Calculated properties

Mo1 Se2 (P-6m2, #187), P = 2 GPa by HSE06+D3 → V/N 20 A^3/atom
Fe2 Mn1 Ni7 Pd2 (Pmm2, #25), under biaxial strain of +3% in the (001) plane by DFT-PBEsol → net magnetization 1.2 μB per atom
Cr1 Mn3 Ni2 (Amm2, #38), under biaxial strain of +1.6% in the (001) plane by PET-OMAD-S (machine-learned potential) → E_strained − E_unstrained 5.847 meV per atom, mean in-plane stress σ∥ (positive = tensile) 5.564 GPa
Mn1 Se1 (P6_3/mmc, #194) by DFT (LDA) (remark: not the ground state) → density of states N(E) averaged over approximately EF ± 0.2 eV 0.953 states/eV per atom, average Fermi velocity 2.622 10⁵ m/s, near-EF spin polarization -44.68 %, maximum local spin moment 2.733 μB, G_Hill 37.05 GPa, Young's modulus (Voigt–Reuss–Hill average) 90.98 GPa
Ca2 Cd1 Se4 Zn1 (Fmm2, #42) by DFT-HSE06 → median optical transition energy E_med 6.210 eV
Ni1 Pt4 Ru1 Si4 (Amm2, #38) by DFT-r2SCAN → V/N 14 A^3/atom
Ag1 Cd1 Sr2 (P2_1/m, #11) by DFT-HSE06 → density of states N(E) averaged over approximately EF ± 0.2 eV 0.653 states/eV per atom
Cu1 In1 Sb1 (I4mm, #107) by r2SCAN+SOC → density of states N(E) averaged over approximately EF ± 0.2 eV 0.375 states/eV per atom, average Fermi velocity 9.687 10⁵ m/s
Cr5B3 (I4/mcm), +1.5% biaxial strain in the (001) plane by DFT-r2SCAN → out-of-plane strain ε⊥ for the (001) orientation -0.905 %
As4 Ga4 In3 Sb3 (R3m, #160) by DFT-r2SCAN → volumetric mass density 5.487 g/cm³, mean nearest-neighbour distance 2.567 Å, cell parameter a 4.282 Å, unit cell dimension c 73.64 Å, Sb-site bond length averaged over the 4 nearest neighbours 2.695 Å
Ag1 Al1 Sc4 Zn2 (C2/m, #12), C2/m atomic arrangement by DFT-r2SCAN → volumetric mass density 4.821 g/cm³, mean nearest-neighbour distance 2.897 Å, cell parameter a 8.262 Å, lattice constant b 14.31 Å, unit cell dimension c 8.260 Å, lattice parameter β (conventional cell) 109.5 °
CuAu-ordered InGaP2 (P-4m2), +2.4% biaxial strain in the (001) plane by GW (G₀W₀@PBEsol) → calculated energy gap 1.4 eV; vs measured: unstrained InGaP2 (alloy, F-43m): band gap = 1.9 eV (295 K)
Ca5CrNi2O8 (P4/mmm) by DFT-PBEsol (remark: without LO-TO splitting) → highest-frequency Γ mode without LO–TO splitting 533 cm⁻¹
Mo3 Nb2 Ta1 (I4/mmm, #139) by PET-MAD-S 1.6 (machine-learned potential) → V/N 17 A^3/atom
Ba1 Bi2 Co1 (Cmcm, #63), treated as non-magnetic by DFT-PBEsol → density of states N(E) averaged over approximately EF ± 0.4 eV 0.773 states/eV per atom, ΔE vs. the FM-initialized calculation 4.05 meV per Co atom
Ga7AlS8 (P3m1), +2% biaxial strain in the (0001) plane by r2SCAN0 → calculated minimum vertical band gap 3.251 eV